Computed values

Crystal & Symmetry & Theory & Volume [Å³ per atom] & observed \\
\hline
rock-salt zinc monosulfide & - & r2SCAN & 16.2 & ZnS (16-layer polytype, P63mc): volume = 19.78 Å³/atom (diffraction) \\
rhombohedral La$_{4}$MgMo$_{2}$O$_{12}$ & No. 148 & r2SCAN+U & 12.6 & - \\
hexagonal Tb$_{10}$In$_{3}$Bi$_{3}$ & No. 189 & r2SCAN+rVV10 & 29.1 & - \\
Sc3SiC3 & Cmcm & r2SCAN & 13.3 & - \\
monoclinic NaSnF$_{5}$ & No. 15 & r2SCAN & 15.6 & - \\
monoclinic Mg$_{2}$Nb$_{2}$VO$_{8}$ & No. 15 & r2SCAN+U & 11.2 & - \\
Zr6FeBi2 & P-62m & r2SCAN & 22.3 & - \\
TiCu2P & I41/amd & r2SCAN & 12.7 & - \\
tetragonal Ga$_{4}$SnSb$_{2}$Se & No. 82 & r2SCAN+rVV10 & 27.5 & - \\
cubic Sc$_{4}$Zn$_{3}$Ga & No. 229 & r2SCAN & 18.5 & - \\
rhombohedral HgGa$_{4}$As$_{4}$S & No. 160 & HSE06 & 23.4 & - \\
rhombohedral TmCuTe$_{2}$ & No. 166 & r2SCAN & 34.6 & - \\
cubic Nb$_{3}$As & No. 223 & r2SCAN & 16.8 & Nb3As (P42/n): volume = 17.22 Å³/atom (diffraction) \\
monoclinic La$_{2}$CoAg & No. 11 & r2SCAN+rVV10 & 25.3 & - \\
tetragonal YSc$_{2}$Pd$_{3}$ & No. 123 & r2SCAN & 19.0 & - \\
monoclinic KGdCuO$_{3}$ & No. 12 & r2SCAN+U & 14.4 & - \\
Hf6Rh7Ga16 & Fm-3m & r2SCAN & 15.8 & - \\
monoclinic SrHfGeO$_{5}$ & No. 15 & HSE06 & 14.1 & - \\
hexagonal YHfN & No. 187 & r2SCAN & 17.6 & - \\
perovskite lanthanum rhodium oxide & - & r2SCAN & 12.5 & volume = 12.43 Å³/atom (294 K, diffraction) \\
cubic Al$_{8}$SbAs$_{7}$ & No. 216 & r2SCAN & 23.7 & - \\
Zn4BeS5 & I-4m2 & r2SCAN & 18.5 & - \\
orthorhombic RbPO$_{3}$ (rubidium polyphosphate) & No. 33 & HSE06+D3 & 17.3 & RbPO3 (P21/c): volume = 16.50 Å³/atom (diffraction) \\
orthorhombic Sc$_{5}$Ga$_{2}$O$_{2}$ & No. 74 & r2SCAN & 17.7 & - \\